{"compound": "GeC7", "space_group": "P-43m", "method": "DFT-PBE", "lattice constant a [Å]": 3.865, "density [g/cm³]": 4.506, "mean distance to the nearest neighbour [Å]": 1.655}
{"compound": "ordered Sn0.25Si0.25Ge0.5", "space_group": "R3m", "system": "-1% biaxial strain parallel to (0001)", "method": "DFT-PBEsol", "lattice constant a [Å]": 4.076, "lattice constant c [Å]": 40.67, "density [g/cm³]": 4.972, "mean distance to the nearest neighbour [Å]": 2.468, "shortest distance from Si to its first shell of neighbours [Å]": 2.386, "longest distance from Si to its first shell of neighbours [Å]": 2.466}
{"compound": "AgCu3Ni2Sn2", "space_group": "Amm2", "system": "at 12 GPa", "method": "DFT-PBE", "lattice constant a [Å]": 4.296, "lattice constant b [Å]": 5.532, "lattice constant c [Å]": 9.184, "density [g/cm³]": 9.940, "mean distance to the nearest neighbour [Å]": 2.582, "shortest distance from Cu to its first shell of neighbours [Å]": 2.533}
{"compound": "Bi2Te3-type indium(III) telluride", "system": "+2.4% biaxial strain parallel to (0001)", "method": "PBE+D3(BJ)", "lattice constant a [Å]": 4.389, "lattice constant c [Å]": 27.53, "density [g/cm³]": 6.644, "mean distance to the nearest neighbour [Å]": 2.978, "shortest distance from Te to its first shell of neighbours [Å]": 2.934, "longest distance from Te to its first shell of neighbours [Å]": 3.158, "experiment": "In2Te3 (tetradymite type, R-3m): a = 4.27, c = 29.65 Å (high-pressure phase); unstrained In2Te3 (α, F-43m): density 5.79 g/cm³ (300 K)"}
{"compound": "Cu4InGa3O8", "space_group": "C2/m", "system": "-0.8% biaxial strain in the (001) plane", "method": "DFT (LDA)", "lattice constant a [Å]": 23.02, "lattice constant b [Å]": 2.988, "lattice constant c [Å]": 5.280, "density [g/cm³]": 6.599, "mean distance to the nearest neighbour [Å]": 1.854, "shortest distance from Cu to its first shell of neighbours [Å]": 1.798}
{"compound": "Au1 Li1 Te1", "space_group": "Fddd", "system": "uniaxial strain ε = +1.5% along [010]", "method": "DFT-PBE", "lattice constant a [Å]": 10.14, "lattice constant b [Å]": 10.95, "lattice constant c [Å]": 11.67, "density [g/cm³]": 6.795, "mean distance to the nearest neighbour [Å]": 2.704, "shortest distance from Te to its first shell of neighbours [Å]": 2.605}
{"compound": "Ge2 Hf1 O8 Sn1", "space_group": "Cmm2", "system": "+1.2% biaxial strain parallel to (010)", "method": "DFT-PBEsol", "lattice constant a [Å]": 6.577, "lattice constant b [Å]": 6.514, "lattice constant c [Å]": 6.198, "density [g/cm³]": 7.135, "mean distance to the nearest neighbour [Å]": 1.945, "shortest distance from O to its first shell of neighbours [Å]": 1.909}
{"compound": "Hf1 O8 Sn3", "space_group": "P2/m", "system": "-1.2% biaxial strain parallel to (001)", "method": "DFT-PBEsol", "lattice constant a [Å]": 4.733, "lattice constant b [Å]": 3.167, "lattice constant c [Å]": 9.730, "density [g/cm³]": 7.543, "mean distance to the nearest neighbour [Å]": 2.062, "shortest distance from Hf to its first shell of neighbours [Å]": 2.061}
{"compound": "orthorhombic calcium titanate", "system": "uniaxial strain ε = +0.5% along [001]", "method": "DFT-PBEsol", "lattice constant a [Å]": 5.422, "lattice constant b [Å]": 7.576, "lattice constant c [Å]": 5.357, "density [g/cm³]": 4.103, "mean distance to the nearest neighbour [Å]": 2.024, "shortest distance from Ca to its first shell of neighbours [Å]": 2.325, "experiment": "CaTiO3 (Pnma): a = 5.444, b = 7.644, c = 5.367 Å (diffraction, on the paper's own axes); unstrained CaTiO3 (Pnma): density 4.02 g/cm³ (298 K)"}
{"compound": "ZrTi3O8", "space_group": "Immm", "system": "-1% biaxial strain in the (001) plane", "method": "DFT (r2SCAN)", "lattice constant a [Å]": 6.024, "lattice constant b [Å]": 6.503, "lattice constant c [Å]": 6.658, "density [g/cm³]": 4.620, "mean distance to the nearest neighbour [Å]": 1.954, "shortest distance from Zr to its first shell of neighbours [Å]": 2.066}
{"compound": "S4 Se2 Sn3", "system": "two-dimensional structure", "method": "DFT-PBEsol", "lattice constant a [Å]": 3.700, "lattice constant b [Å]": 19.20, "mean distance to the nearest neighbour [Å]": 2.600, "height between the outermost atoms [Å]": 3.110, "shortest distance from Se to its first shell of neighbours [Å]": 2.680, "longest distance from Se to its first shell of neighbours [Å]": 2.695}
{"compound": "Ca1 Fe1 La2 O6", "space_group": "R-3", "method": "DFT-PBEsol", "lattice constant a [Å]": 5.765, "lattice constant c [Å]": 13.22, "density [g/cm³]": 6.151, "mean distance to the nearest neighbour [Å]": 2.025, "shortest distance from Fe to its first shell of neighbours [Å]": 1.891, "longest distance from Fe to its first shell of neighbours [Å]": 1.891}
{"compound": "BiSb3Se3Te3", "space_group": "R3m", "system": "+1.6% biaxial strain in the (001) plane", "method": "PBE+D3(BJ)", "lattice constant a [Å]": 4.248, "lattice constant c [Å]": 56.86, "density [g/cm³]": 6.698, "mean distance to the nearest neighbour [Å]": 2.965, "shortest distance from Sb to its first shell of neighbours [Å]": 2.858, "longest distance from Sb to its first shell of neighbours [Å]": 3.182}
{"compound": "delafossite AgCrO2", "space_group": "R-3m", "method": "DFT (r2SCAN)", "lattice constant a [Å]": 2.995, "lattice constant c [Å]": 18.56, "density [g/cm³]": 6.630, "mean distance to the nearest neighbour [Å]": 2.021, "experiment": "a = 2.984 Å (delafossite, quoted from earlier experiment), density 6.63 g/cm³ (delafossite type)"}
{"compound": "Ba2LaCu3O7", "space_group": "Pmmm", "system": "+3% biaxial strain in the (001) plane", "method": "DFT-PBEsol", "lattice constant a [Å]": 3.986, "lattice constant b [Å]": 4.033, "lattice constant c [Å]": 11.39, "density [g/cm³]": 6.492, "mean distance to the nearest neighbour [Å]": 2.141, "shortest distance from Cu to its first shell of neighbours [Å]": 1.840, "experiment": "Ba2LaCu3O7 (Pmmm): a = 3.897, b = 3.934, c = 11.791 Å (X-ray powder diffraction, on the paper's own axes)"}
{"compound": "K1 La1 Nb1 O6 Zr1", "space_group": "F-43m", "system": "pressurized to 10 GPa", "method": "DFT-PBEsol", "lattice constant a [Å]": 7.993, "density [g/cm³]": 5.960, "mean distance to the nearest neighbour [Å]": 2.141, "shortest distance from La to its first shell of neighbours [Å]": 2.826, "longest distance from La to its first shell of neighbours [Å]": 2.826, "change in volume [%]": -4.795}
{"compound": "ordered MgSnS0.5Te1.5", "space_group": "Pmmm", "system": "+1.5% biaxial strain parallel to (001)", "method": "DFT-PBEsol", "lattice constant a [Å]": 4.249, "lattice constant b [Å]": 6.171, "lattice constant c [Å]": 8.317, "density [g/cm³]": 5.337, "mean distance to the nearest neighbour [Å]": 2.931, "shortest distance from S to its first shell of neighbours [Å]": 2.843}
{"compound": "GeSn4", "space_group": "R-3m", "method": "DFT-PBEsol", "lattice constant a [Å]": 4.507, "lattice constant c [Å]": 55.30, "density [g/cm³]": 5.607, "mean distance to the nearest neighbour [Å]": 2.722, "shortest distance from Sn to its first shell of neighbours [Å]": 2.652, "longest distance from Sn to its first shell of neighbours [Å]": 2.834}
{"compound": "double perovskite strontium zinc tungstate", "space_group": "P21/c", "system": "-1% biaxial strain parallel to (001)", "method": "DFT (LDA)", "lattice constant a [Å]": 5.505, "lattice constant b [Å]": 5.493, "lattice constant c [Å]": 9.647, "density [g/cm³]": 7.214, "mean distance to the nearest neighbour [Å]": 2.039, "shortest distance from O to its first shell of neighbours [Å]": 1.911, "experiment": "Sr2ZnWO6 (P21/c): a = 5.632 Å (powder XRD, on the paper's own axes)"}
{"compound": "Ta2WMoS8", "space_group": "Cm", "method": "PBE+D3(BJ)", "lattice constant a [Å]": 24.55, "lattice constant b [Å]": 3.233, "lattice constant c [Å]": 5.606, "density [g/cm³]": 6.882, "mean distance to the nearest neighbour [Å]": 2.421, "β of the conventional cell [°]": 103.1}
{"compound": "ordered Ga0.5Al0.5P", "space_group": "P3m1", "system": "uniaxial strain ε = +3% along [0001]", "method": "DFT (LDA)", "lattice constant a [Å]": 3.801, "lattice constant c [Å]": 6.485, "density [g/cm³]": 3.247, "mean distance to the nearest neighbour [Å]": 2.352, "shortest distance from P to its first shell of neighbours [Å]": 2.350, "longest distance from P to its first shell of neighbours [Å]": 2.409}
{"compound": "Al2 Ga1 N3", "space_group": "Cm", "system": "Cm chemical order, 44% hetero-pairs", "method": "DFT-PBE", "lattice constant a [Å]": 11.58, "lattice constant b [Å]": 3.157, "lattice constant c [Å]": 7.477, "density [g/cm³]": 4.166, "mean distance to the nearest neighbour [Å]": 1.913, "β of the conventional cell [°]": 104.9}
{"compound": "orthorhombic barium metaplumbate", "system": "uniaxial strain ε = -0.5% along [100]", "method": "DFT (r2SCAN)", "lattice constant a [Å]": 6.022, "lattice constant b [Å]": 8.554, "lattice constant c [Å]": 6.138, "density [g/cm³]": 8.246, "mean distance to the nearest neighbour [Å]": 2.277, "shortest distance from Pb to its first shell of neighbours [Å]": 2.174, "experiment": "BaPbO3 (orthorhombic distorted perovskite, Imma): a = 6.02, b = 6.063, c = 8.501 Å (ceramic, 300 K, Ibmm setting, X-ray powder diffraction, on the paper's own axes); unstrained BaPbO3 (perovskite, Pm-3m): density 8.3 g/cm³"}
{"compound": "MnGeO3 (manganese metagermanate)", "space_group": "R3c", "method": "DFT (r2SCAN)", "remark": "not the ground state", "lattice constant a [Å]": 5.142, "lattice constant c [Å]": 12.98, "density [g/cm³]": 5.885, "mean distance to the nearest neighbour [Å]": 1.920, "shortest distance from Ge to its first shell of neighbours [Å]": 1.880, "longest distance from Ge to its first shell of neighbours [Å]": 1.950, "experiment": "MnGeO3 (orthopyroxene (enstatite type), Pbca): density 4.777 g/cm³ (X-ray lattice constants)"}
{"compound": "Bi3 N8 V3", "space_group": "Pm", "system": "uniaxial strain ε = -1.6% along [100]", "method": "DFT-PBE", "lattice constant a [Å]": 7.724, "lattice constant b [Å]": 3.399, "lattice constant c [Å]": 9.414, "density [g/cm³]": 6.366, "mean distance to the nearest neighbour [Å]": 1.940, "shortest distance from Bi to its first shell of neighbours [Å]": 2.214}
{"compound": "B4NPAs2", "space_group": "Pmm2", "method": "PBE+D3(BJ)", "remark": "doubtful: the k-mesh, or the interpolation on it, may be too coarse", "lattice constant a [Å]": 3.128, "lattice constant c [Å]": 5.462, "shortest distance from P to its first shell of neighbours [Å]": 1.766, "longest distance from P to its first shell of neighbours [Å]": 1.781}
{"compound": "TiRuIrAl", "space_group": "P4mm", "system": "-1.5% uniaxial strain along [001]", "method": "DFT-PBEsol", "lattice constant a [Å]": 3.055, "lattice constant c [Å]": 5.888, "density [g/cm³]": 11.13, "mean distance to the nearest neighbour [Å]": 2.597, "shortest distance from Ir to its first shell of neighbours [Å]": 2.621, "longest distance from Ir to its first shell of neighbours [Å]": 3.055}
{"compound": "Zr2AlC MAX phase", "space_group": "P63/mmc", "system": "at 3 GPa", "method": "DFT-PBE", "lattice constant a [Å]": 3.297, "lattice constant c [Å]": 14.48, "density [g/cm³]": 5.395, "mean distance to the nearest neighbour [Å]": 2.471, "mean distance from the Zr site to its 3 nearest neighbours [Å]": 2.284, "experiment": "Zr2AlC (P63/mmc) at ambient pressure: a = 3.324, c = 14.571 Å (polycrystal, XRD), density 5.3 g/cm³ (theoretical density from lattice parameters)"}
{"compound": "ordered GaP0.5As0.5", "space_group": "P3m1", "system": "+1.6% biaxial strain parallel to (0001)", "method": "DFT-PBEsol", "lattice constant a [Å]": 3.971, "lattice constant c [Å]": 6.408, "density [g/cm³]": 4.654, "mean distance to the nearest neighbour [Å]": 2.397, "shortest distance from Ga to its first shell of neighbours [Å]": 2.368, "longest distance from Ga to its first shell of neighbours [Å]": 2.459}
{"compound": "anatase (titanium dioxide)", "system": "uniaxial strain ε = +2% along [001]", "method": "DFT (LDA)", "lattice constant a [Å]": 3.726, "lattice constant c [Å]": 9.656, "density [g/cm³]": 3.958, "mean distance to the nearest neighbour [Å]": 1.912, "shortest distance from Ti to its first shell of neighbours [Å]": 1.912, "longest distance from Ti to its first shell of neighbours [Å]": 1.985, "experiment": "unstrained TiO2 (anatase, I41/amd): a = 3.784, c = 9.515 Å, density 3.894 g/cm³ (298 K)"}
{"compound": "S1 Se1 Sn1", "space_group": "Cc", "method": "PBE+D3(BJ)", "lattice constant a [Å]": 7.915, "lattice constant b [Å]": 7.941, "lattice constant c [Å]": 6.591, "density [g/cm³]": 4.517, "mean distance to the nearest neighbour [Å]": 2.473, "β of the conventional cell [°]": 125.4}
{"compound": "Bi1 Ru1 Zr1", "space_group": "P-62m", "system": "pressurized to 8 GPa", "method": "DFT-PBEsol", "lattice constant a [Å]": 6.811, "lattice constant c [Å]": 4.211, "density [g/cm³]": 11.82, "mean distance to the nearest neighbour [Å]": 2.740, "shortest distance from Ru to its first shell of neighbours [Å]": 2.648, "longest distance from Ru to its first shell of neighbours [Å]": 3.302}